Computed values

| Compound | Symmetry | System | measured | Functional | Remark | Result |
|---|---|---|---|---|---|---|
| Mo2 Nb2 Rh1 Ta1 | I4mm | under 12 GPa pressure | - | r2SCAN | - | volume 15.7 Å³/atom |
| Al4 Cu1 Rh3 | P4/mmm | - | - | rev-vdW-DF2 | - | volume 13.3 Å³/atom |
| Ga1 N1 Sr2 Ti1 | P4/mmm | - | - | r2SCAN | - | formation energy -0.64 eV/atom |
| ordered Mg$_{0.5}$Cd$_{0.25}$Zn$_{0.25}$Te | R3m | - | - | r2SCAN | - | formation energy -0.79 eV/atom |
| Ga1 Li1 S4 Zn2 | I$\bar{4}$2m | - | - | LDA | - | volume 18.8 Å³/atom |
| Al1 B1 Ga2 P4 | Amm2 | uniaxially strained by -1.5% along [010] | - | r2SCAN | doubtful | static dielectric constant 10.9 |
| Al3NPAs | P3m1 | -0.5% biaxial strain in the (11-20) plane | - | r2SCAN | without LO-TO splitting | highest zone-center phonon 700 cm-1 |
| As1 B3 P1 Sb1 | Cm | - | - | RPA@r2SCAN | - | energy of mixing from B3As2Sb and B3P2Sb in the Imm2 structure 3.601 meV/atom |
| S1 Se2 Sr3 | P$\bar{3}$m1 | under 0.5 GPa pressure | - | r2SCAN | - | lattice constant a 4.365 Å; lattice constant c 10.70 Å; density 4.258 g/cm³; mean distance to the nearest neighbour 3.077 Å; shortest distance from S to its first shell of neighbours 3.043 Å; longest distance from S to its first shell of neighbours 3.043 Å |
| cubic antiperovskite AuCa3N | - | - | - | LDA | - | density of states within about 0.2 eV of the Fermi level 0.487 states/eV per atom |
| Bi1 O4 Y1 | P2/c | - | - | PBEsol | - | hole mass (harmonic mean over directions) 2.199 m_e; shear modulus (Hill average) 45.99 GPa; Young's modulus (Hill average) 123.6 GPa; Poisson's ratio (Hill average) 0.344; longitudinal speed of sound in a polycrystal 5.014 km/s; transverse speed of sound in a polycrystal 2.444 km/s |
| Ga5 N4 Sb1 | Imm2 | in the Ga$_5$N$_4$As lattice | - | r2SCAN+SOC | - | calculated band gap 0.00 eV |
| Ga2 O3 | P6$_3$/mmc | - | Ga2 O3 (β, C2/m): thermal conductivity = 21 W/(m K) | r2SCAN | - | lowest optical phonon at the zone centre (negative if imaginary) 94.77 cm⁻¹; mean lattice thermal conductivity at 300 K 6.402 W/(m K); lattice thermal conductivity across the c axis at 300 K 6.270 W/(m K); lattice thermal conductivity along the c axis at 300 K 6.667 W/(m K); mean lattice thermal conductivity at 300 K with a single isotope of each element 6.430 W/(m K) |
| F6 Ge1 Sr1 | R$\bar{3}$m | - | - | HSE06 | - | calculated smallest direct gap 8.326 eV |
| Pb1 S4 Si1 | I$\bar{4}$ | - | - | mTASK | - | hole mass (harmonic mean over directions) 0.857 m_e |
| ordered In$_{0.75}$Al$_{0.25}$P$_{0.75}$As$_{0.25}$ | Amm2 | - | - | MS0 | - | volume 25.1 Å³/atom |
| TaZr2CN2 | I4mm | - | - | PBEsol | - | lowest optical phonon at the zone centre (negative if imaginary) 138.1 cm⁻¹ |
| Hf3 O8 Sr2 | C2/m | - | - | r2SCAN | - | shortest distance from Hf to its first shell of neighbours 2.037 Å; longest distance from Hf to its first shell of neighbours 2.214 Å |
| Hf2SnSe6 | P-3m1 | - | - | r2SCAN+D3(BJ) | without LO-TO splitting | highest zone-center phonon 266 cm-1 |
| As1 Ba1 O3 | Fm$\bar{3}$m | - | - | vdW-DF2 | - | formation energy -2.08 eV/atom |
| ordered Mg$_{0.2}$Hg$_{0.8}$S$_{0.2}$Te$_{0.8}$ | I$\bar{4}$m2 | - | - | LDA | - | calculated band gap 0.00 eV |
| CuCNS | P63mc | - | CuCNS (3-layer polytype, R3m): highest zone-centre phonon = 2173 cm⁻¹ (powder, Raman) | vdW-DF2 | without LO-TO splitting | highest zone-center phonon 2150 cm-1 |
| Al5P4Sb | Imm2 | - | - | r2SCAN+D4 | - | formation energy -0.60 eV/atom |
| B2 N1 P1 | Pmc2$_1$ | - | - | GAM | - | hole mass (harmonic mean over directions) 0.314 m_e; shear modulus (Hill average) 223.2 GPa; Young's modulus (Hill average) 499.6 GPa; Poisson's ratio (Hill average) 0.119; Vickers hardness (empirical estimate) 33.71 GPa |